First-principles data

Crystal; Space group; System; Theory; Remark; Result; observed
CrCoS₂Br₂; Pmm2, #25; isolated sheet, 2-layer slab; rev-vdW-DF2; doubtful; "electronic density of states near the Fermi level (within about 0.2 eV) 0.210 states/eV per atom; degree of spin polarisation around EF 38.13 %"; -
MgKAs; P4/nmm, #129; Al_Mg, sublattice concentration 1/8; DFT (PBE); -; "lattice constant a 4.588 angstrom; lattice parameter c 7.874 angstrom; average distance from the dopant site to its 4 nearest neighbors 2.660 angstrom; change in cell volume per atom 0.573 %"; -
AlIn2GaAs4; P-42m; -; PBE+D3(BJ); -; V/N 26.0 A^3/atom; -
NbHfS₄; P3̄m1, #164; neutral V_Hf, 24-atom host supercell, chemical potentials taken from the elemental phases; rev-vdW-DF2; -; formation energy 8.52 eV; -
GaInPAs; Cm, #8; (010) slab, 10.3 Å thick; PBE+D3; doubtful: it includes the strain energy of another functional's geometry; surface energy 0.61 J/m²; -
InAlSc₈N₁₀; P1̄, #2; -; DFT (LDA); doubtful: it includes the strain energy of another functional's geometry; Sc₄InN₅–Sc₄AlN₅ mixing energy (C2/m endmembers as reference) 6.594 meV per atom; -
In4GaP3As2; Cm; neutral Ga-on-P antisite (site 2 of 3), 30-atom cell; DFT (PBEsol); -; "mean outward relaxation of the nearest neighbours around the defect 0.048 angstrom; largest atomic shift in the host crystal 0.095 angstrom"; -
LiBC; P6₃/mmc, #194; (112̄0) slab, 5.5 Å thick; DFT (LDA); -; calculated Eg (direct) 0.765 eV; -
CuBaP; P6₃/mmc, #194; (112̄0) slab, 4.1 Å thick; DFT (PBE); -; E_vac − E_CBM 1.47 eV; -
cubic TiC; -; (001) slab, 8.7 Å thick; DFT (LDA); -; work function 4.86 eV; work function = 3.8 eV ((001) face, experiment quoted from Oshima et al.)
InGa2AlO6; Cm; neutral O vacancy (next to 2 Ga), 30-atom cell, from the pure elements; DFT (PBEsol); -; formation energy 3.99 eV; -
NiAl₂; P3̄m1, #164; neutral Hᵢ, cell size N_atoms = 27; RPBE; -; electronic density of states near the Fermi level (within about 0.4 eV) 0.407 states/eV per atom; -
Zn₄CaSrP₄; C2/m, #12; -; DFT (PBE); doubtful: it includes the strain energy of another functional's geometry; CaZn₂P₂–SrZn₂P₂ mixing energy (P3̄m1 endmembers as reference) 5.257 meV per atom; -
CuNaCl₂; P3m1, #156; -; PET-OMat-S+D3(BJ) (machine-learned potential); -; c44 1.84 GPa; -
Nb₃TaAs₂Sb₂; Pmm2, #25; W_Nb (next to 6 Sb), 16.7% W-doped; r2SCAN+rVV10; -; calculated occupied-unoccupied gap 0.000 eV; -
Sn₃S₅Se; Cm, #8; -; PET-MAD-S 1.6+D3(BJ) (machine-learned potential); -; V/N 23.4 A^3/atom; -